DFT results

compound & space group & functional & theoretical smallest direct gap [eV] & measured \\
\hline
Ta2O5 & Pmmn & HSE06@PBE & 4.823 & Ta2O5 (Amm2): band gap = 4.0 eV (powder, diffuse reflectance) \\